Simulation summary

Compound & Space group & System & expt. & Method & Remark & Result \\
\hline
Fe3Sn & P63/mmc, No. 194 & in the ferromagnetic phase & Fe3Sn (P63/mmc): ordered moment = 2.27 μB (single crystal, for Fe, 2 K, SQUID saturation magnetisation per Fe) & r2SCAN & - & density of states within about 0.2 eV of the Fermi level 0.527 states/eV per atom; spin polarisation near the Fermi level -29.95 %; largest spin moment on one atom 2.617 μB \\
ZrSSe & P3m1, No. 156 & - & - & rev-vdW-DF2 & - & volume 24 Å³/atom \\
half-Heusler LiInGe & F-43m & - & - & LDA & - & formation energy -0.3 eV/atom \\
β-silicon carbide & - & -0.5% (001) biaxial strain & - & GFN1-xTB (tight binding) & - & energy relative to the unstrained cell 0.620 meV/atom; mean in-plane stress, positive in tension -1.770 GPa \\
WTa7 & P2/m & - & - & EAM (force field) & - & bulk modulus 205 GPa \\
Cd2ZrTiO4S2 & I4mm & - & - & LDA & - & calculated band gap 0.6 eV \\
LaTi2TaO8 & I-4m2 & - & - & revPBE & - & volume 14 Å³/atom \\
GaS & - & sheet & - & HSE06@PBE & - & ionization energy 6.8 eV \\
MgZn5S4Te2 & P3m1, No. 156 & +4.5% biaxial strain parallel to (0001), zero out-of-plane strain & - & PBEsol & doubtful: the gap is so narrow that the bands may be inverted & hole mass (harmonic mean over directions) 0.295 m_e \\
ZrCu & Pm-3m, No. 221 & - & a = 3.262 Å (CsCl type); ZrCu (amorphous): density = 7.404 g/cm³ & PBE & - & density 7.346 g/cm³; mean distance to the nearest neighbour 2.832 Å; lattice constant a 3.271 Å; mean distance from the Zr site to its 8 nearest neighbours 2.832 Å \\
Hf2TiS3Se3 & - & two-dimensional structure & - & HSE06 & - & ionization energy 6.1 eV \\
HfZr2NbO8 & P-42m, No. 111 & at p = 7.5 GPa & - & PET-OMat-S (machine-learned potential) & - & volume 11 Å³/atom \\
Co & Fm-3m & +1.5% uniaxial strain along [111] & - & MEAM (force field) & - & energy relative to the unstrained cell 2.108 meV/atom; uniaxial stress, positive in tension 4.059 GPa \\
galena (PbS) & Fm-3m & - & shear modulus = 33 GPa (cubic, polycrystal, 293 K), Young's modulus = 70.2 GPa (rock salt, ultrasonic sound velocity), C11 = 126.1 GPa (rock salt, 300 K), C12 = 28.9 GPa (galena, 298 K), C44 = 24.8 GPa (300 K) & LDA & - & shear modulus (Hill average) 36.14 GPa; Young's modulus (Hill average) 91.67 GPa; elastic constant C11 164.6 GPa; elastic constant C12 16.55 GPa; elastic constant C44 21.36 GPa \\
PbSnS2 & R-3m, No. 166 & - & - & CHGNet 0.3.0 (machine-learned potential) & - & lowest optical phonon at the zone centre (negative if imaginary) 33.70 cm⁻¹ \\
WMo3S8 & P-6m2, No. 187 & - & - & LDA & doubtful: it includes the strain energy of another functional's geometry & formation energy -1.1 eV/atom \\
TaNb2C3 & Cmmm & - & - & PBEsol & - & formation energy -0.7 eV/atom \\
cobalt aluminide (CoAl) & R-3m, No. 166 & - & - & PBEsol & - & density of states within about 0.2 eV of the Fermi level 0.893 states/eV per atom; mean Fermi velocity 3.489 10⁵ m/s; spin polarisation near the Fermi level -26.50 %; largest spin moment on one atom 0.635 μB; energy relative to the CsCl type structure 382.0 meV/atom \\
BaTaNb2O6 & Amm2, No. 38 & - & - & PBE & - & calculated band gap 0.0 eV \\
SnSiO4 & P2, No. 3 & - & - & r2SCAN & - & static dielectric constant 7 \\
SnCu5O6 & P3m1, No. 156 & - & - & MACE-MPA-0 (machine-learned potential) & - & volume 13 Å³/atom \\
δ-tungsten mononitride & P-6m2, No. 187 & +3% biaxial strain parallel to (0001), zero out-of-plane strain & - & r2SCAN & doubtful: the k-mesh, or the interpolation on it, may be too coarse & density of states within about 0.2 eV of the Fermi level 0.524 states/eV per atom \\
indium (In) & Fm-3m, No. 225 & - & In (I4/mmm): bulk modulus = 41 GPa (298 K) & PBEsol & - & bulk modulus 45 GPa \\
SiO2 & P6322 & - & - & PBE & doubtful & lowest optical phonon at the zone centre (negative if imaginary) -43.23 cm⁻¹ \\